## Sr3Ti2SnO9 (P4/mmm, No. 123), biaxial ε_∥ = +4.5%, (001) plane
GGA-PBE results
lattice constant a: 4.186 Å
lattice constant c: 11.70 Å
density: 5.033 g/cm³
mean distance to the nearest neighbour: 2.171 Å
shortest distance from Sn to its first shell of neighbours: 2.042 Å
longest distance from Sn to its first shell of neighbours: 2.093 Å

## NiAl7 (C2/m, No. 12), biaxial ε_∥ = -2.25%, (001) plane
GGA-PBEsol results
lattice constant a: 17.51 Å
lattice constant b: 2.757 Å
lattice constant c: 4.853 Å
density: 3.517 g/cm³
mean distance to the nearest neighbour: 2.635 Å
shortest distance from Ni to its first shell of neighbours: 2.536 Å

## GeSiCSn (P3m1, No. 156), ε_[0001] = +2.4%, uniaxial
GGA-PBEsol results
lattice constant a: 3.693 Å
lattice constant c: 6.322 Å
density: 5.146 g/cm³
mean distance to the nearest neighbour: 2.111 Å
shortest distance from Sn to its first shell of neighbours: 2.259 Å
longest distance from Sn to its first shell of neighbours: 2.259 Å

## orthorhombic SrCuO2
GGA-PBE results
lattice constant a: 3.650 Å
lattice constant b: 16.20 Å
lattice constant c: 3.993 Å
density: 5.155 g/cm³
mean distance to the nearest neighbour: 2.050 Å
shortest distance from O to its first shell of neighbours: 1.905 Å
lab value: a = 3.577, b = 16.342, c = 3.918 Å (orthorhombic zigzag-chain, single crystal, Cmcm setting, on the paper's own axes), density = 5.32 g/cm³ (single crystal, X-ray density)

## BaAl4 (I4/mmm, No. 139)
GGA-PBE results
lattice constant a: 4.580 Å
lattice constant c: 11.32 Å
density: 3.428 g/cm³
mean distance to the nearest neighbour: 2.872 Å
shortest distance from Ba to its first shell of neighbours: 3.508 Å
longest distance from Ba to its first shell of neighbours: 3.642 Å
lab value: a = 4.54, c = 11.16 Å (body-centred tetragonal), density = 3.54 g/cm³ (X-ray density)

## L12 FeNi3 (Pm-3m, No. 221)
GGA-PBEsol results
lattice constant a: 3.487 Å
density: 9.080 g/cm³
mean distance to the nearest neighbour: 2.466 Å
shortest distance from Ni to its first shell of neighbours: 2.466 Å
longest distance from Ni to its first shell of neighbours: 2.466 Å
lab value: a = 3.545 Å (295 K)

## Rb2CdHfSe4 (P-6m2, No. 187), biaxial ε_∥ = -0.75%, (0001) plane
GGA-PBE results
lattice constant a: 4.688 Å
lattice constant c: 15.02 Å
density: 4.518 g/cm³
mean distance to the nearest neighbour: 2.771 Å
shortest distance from Se to its first shell of neighbours: 2.533 Å
longest distance from Se to its first shell of neighbours: 2.706 Å

## PdAuSn8 (C222, No. 21), ε_[010] = -0.8%, uniaxial
GGA-PBEsol results
lattice constant a: 6.484 Å
lattice constant b: 11.42 Å
lattice constant c: 6.512 Å
density: 8.633 g/cm³
mean distance to the nearest neighbour: 2.792 Å
shortest distance from Au to its first shell of neighbours: 2.849 Å

## hexagonal Laves phase ScFe2, biaxial ε_∥ = -1%, (0001) plane
GGA-PBEsol results
lattice constant a: 4.791 Å
lattice constant c: 7.989 Å
density: 6.553 g/cm³
mean distance to the nearest neighbour: 2.529 Å
shortest distance from Sc to its first shell of neighbours: 2.812 Å
longest distance from Sc to its first shell of neighbours: 2.981 Å
lab value: unstrained ScFe2 (C14 MgZn2 type, P63/mmc): a = 4.953, c = 8.093 Å (polycrystal, X-ray diffraction)

## SbBN2 (R3m)
rev-vdW-DF2 results
lattice constant a: 2.905 Å
lattice constant c: 17.77 Å
density: 6.159 g/cm³
mean distance to the nearest neighbour: 1.737 Å

## orthorhombic zinc silicon nitride, ε_[001] = -3%, uniaxial
GGA-PBEsol results
lattice constant a: 5.275 Å
lattice constant b: 6.294 Å
lattice constant c: 4.882 Å
density: 4.978 g/cm³
mean distance to the nearest neighbour: 1.811 Å
shortest distance from Zn to its first shell of neighbours: 2.007 Å
lab value: ZnSiN2 (Pna21): a = 5.246, b = 6.28, c = 5.022 Å (powder XRD, on the paper's own axes)

## bismuth-I
r²SCAN results
lattice constant a: 4.535 Å
lattice constant c: 12.36 Å
density: 9.457 g/cm³
mean distance to the nearest neighbour: 3.073 Å
lab value: a = 4.55, c = 11.85 Å (R-3m), density = 9.75 g/cm³ (arsenic structure)

## Ga5As2Sb3 (R3m, No. 160), ε_[0001] = +3%, uniaxial
GGA-PBE results
lattice constant a: 4.251 Å
lattice constant c: 53.76 Å
density: 5.115 g/cm³
mean distance to the nearest neighbour: 2.600 Å
shortest distance from As to its first shell of neighbours: 2.525 Å
longest distance from As to its first shell of neighbours: 2.581 Å

## barium disilicide (BaSi2) (P6/mmm, No. 191)
GGA-PBEsol results
lattice constant a: 4.105 Å
lattice constant c: 5.003 Å
density: 4.400 g/cm³
mean distance to the nearest neighbour: 2.729 Å
lab value: a = 4.39, c = 4.83 Å (diffraction); BaSi2 (orthorhombic BaSi2 type, Pnma): density = 3.54 g/cm³

## Mg2MnV2O8 (C2/c, No. 15)
PBE+U results
lattice constant a: 18.68 Å
lattice constant b: 5.969 Å
lattice constant c: 5.037 Å
β of the conventional cell: 90.10 °

## ZnMn3O7 (R-3, No. 148)
GGA-PBEsol results
lattice constant a: 7.507 Å
lattice constant c: 14.31 Å
density: 4.882 g/cm³
mean distance to the nearest neighbour: 1.874 Å
shortest distance from O to its first shell of neighbours: 1.844 Å
longest distance from O to its first shell of neighbours: 1.962 Å
lab value: a = 7.55, c = 14.22 Å (X-ray diffraction)

## InGaPAs (Pm, No. 6), biaxial ε_∥ = -1.2%, (100) plane
GGA-PBEsol results
lattice constant a: 5.817 Å
lattice constant b: 4.019 Å
lattice constant c: 8.076 Å
density: 5.109 g/cm³
mean distance to the nearest neighbour: 2.418 Å
shortest distance from In to its first shell of neighbours: 2.521 Å

## Si3CGe2 (P3m1, No. 156), biaxial ε_∥ = -3%, (0001) plane
GGA-PBEsol results
lattice constant a: 3.533 Å
lattice constant c: 9.256 Å
density: 4.008 g/cm³
mean distance to the nearest neighbour: 2.131 Å
shortest distance from Ge to its first shell of neighbours: 2.288 Å
longest distance from Ge to its first shell of neighbours: 2.386 Å

## La2Co2GaB2 (C2/c, No. 15)
GGA-PBE results
lattice constant a: 16.17 Å
lattice constant b: 5.944 Å
lattice constant c: 10.16 Å
β of the conventional cell: 113.5 °

## ReTe2 (P63/mmc)
rVV10 results
lattice constant a: 3.748 Å
lattice constant c: 13.47 Å
density: 8.948 g/cm³
mean distance to the nearest neighbour: 2.736 Å
shortest distance from Re to another atom: 2.736 Å
lab value: ReTe2 (orthorhombic, Pbca): density = 9.712 g/cm³ (calculated from lattice constants)

## Zr2Ti2NbN5 (C2/m, No. 12)
r²SCAN results
lattice constant a: 10.37 Å
lattice constant b: 3.128 Å
lattice constant c: 7.698 Å
density: 6.765 g/cm³
mean distance to the nearest neighbour: 2.153 Å
β of the conventional cell: 119.8 °

## WMoS2Te2 (P-6m2, No. 187), ε_[1-100] = -4.5%, uniaxial
rVV10 results
lattice constant a: 3.289 Å
lattice constant c: 13.54 Å
density: 7.621 g/cm³
mean distance to the nearest neighbour: 2.577 Å
shortest distance from Te to its first shell of neighbours: 2.713 Å
longest distance from Te to its first shell of neighbours: 2.743 Å

## GeSiO4 (P21, No. 4), 2 GPa
r²SCAN results
lattice constant a: 4.776 Å
lattice constant b: 8.129 Å
lattice constant c: 5.002 Å
density: 3.196 g/cm³
mean distance to the nearest neighbour: 1.629 Å
shortest distance from Si to its first shell of neighbours: 1.598 Å

## Zr2TiPtSi4 (Pm, No. 6), biaxial ε_∥ = +2%, (001) plane
r²SCAN results
lattice constant a: 5.118 Å
lattice constant b: 3.811 Å
lattice constant c: 7.030 Å
density: 6.554 g/cm³
mean distance to the nearest neighbour: 2.525 Å
shortest distance from Pt to its first shell of neighbours: 2.407 Å